With DFT-LDA, we obtain for Si substituting for Ga in GaVO4 in Pnc2 (25% Si) a total spin magnetic moment of the cell of 1 μB and a maximum local spin moment of 0.657 μB.

Calculations on a neutral Te interstitial in In2HgTe2 in P-1 (30-atom cell, from the pure elements) with DFT (PBEsol) (remark: doubtful: a label or description may not fit the structure that was computed) yield an E_f of 0.12 eV.

With HSE06 hybrid DFT, we obtain for O-site As (site 1 of 2) in ZnCd5O6 in C2/m, monoclinic (substituted fraction x = 1/18) a calculated width of the largest electronic gap close to EF of 0.380 eV and a calculated gap between the highest occupied and lowest unoccupied levels of 0.000 eV. Experiment gives ZnCd5O6 (alloy, Fm-3m) an optical gap of 2.88 eV (film, optical absorption).

With r2SCAN+D3(BJ), we obtain for a neutral Y vacancy (next to 2 Ca and 10 Y) in Y8Ca in I4/mmm, tetragonal (27-atom host supercell) an average DOS within approximately ±0.4 eV of the Fermi level of 1.572 states/eV per atom.

With HISS, we obtain for ZnNi8Co2(1 0 0) surface in C2/m, monoclinic (thickness t = 12.2 Å) (remark: doubtful: the cells may be in different spin or electronic states, so their differences needn't come from the stated change) a total magnetic moment per atom of 0.98 μB/atom.

Calculations on Hg2Cd3Se4Te in P1, triclinic with B3LYP yield a calculated width of the largest electronic gap close to EF of 0.626 eV and a calculated gap between the highest occupied and lowest unoccupied levels of 0.626 eV.

With r2SCAN meta-GGA, we obtain for the (311) surface of TaW in Fd-3m (7.7 Å film) a specific surface energy of 3.56 J m⁻².

Calculations on a neutral V-on-Sb antisite in Ti6VSb2 in P-62m (27-atom cell) with r2SCAN meta-GGA yield an average DOS within approximately ±0.4 eV of the Fermi level of 1.012 states/eV per atom.

With HSEsol, we obtain for AuCsC2(1 1 0) surface in P4/mmm, tetragonal (thickness t = 6.7 Å) an E_vac − E_VBM of 5.21 eV.

Calculations on Ti2NbSiC4(11-20) surface in P3m1, trigonal (thickness t = 4.9 Å) with r2SCAN+SOC yield a work function of 3.85 eV.

Calculations on Cd2Tl3I7(0 1 0) surface in Pbam, orthorhombic (thickness t = 14.7 Å) with HSE06 hybrid DFT yield a CBM depth below vacuum of 3.34 eV.

With OFR2, we obtain for a neutral Pt vacancy in Y5Co2Pt in Fmmm (32-atom cell) an average DOS within approximately ±0.4 eV of the Fermi level of 1.013 states/eV per atom.

Calculations on AlCu4(0001) surface in P-3m1, trigonal (thickness t = 20.3 Å) with r2SCAN meta-GGA yield an average nearest-neighbour interatomic distance of 2.531 Å, a vertical distance between the film's topmost and bottommost nuclei of 18.32 Å and a smallest interatomic separation of 2.522 Å.

Calculations on Os-site Ta in OsRb2F2Br4 in C2/m, monoclinic (substituted fraction x = 1/4) with r2SCAN meta-GGA yield a calculated width of the largest electronic gap close to EF of 0.914 eV and a calculated gap between the highest occupied and lowest unoccupied levels of 0.049 eV.

Calculations on SrSeO3 in Pnma, orthorhombic with DSH yield a calculated width of the largest electronic gap close to EF of 6.988 eV and a calculated gap between the highest occupied and lowest unoccupied levels of 6.988 eV.

With r2SCAN+rVV10, we obtain for Zn2Pb3S5 in C2/m, monoclinic a volume per atom of 24.2 Å³/atom.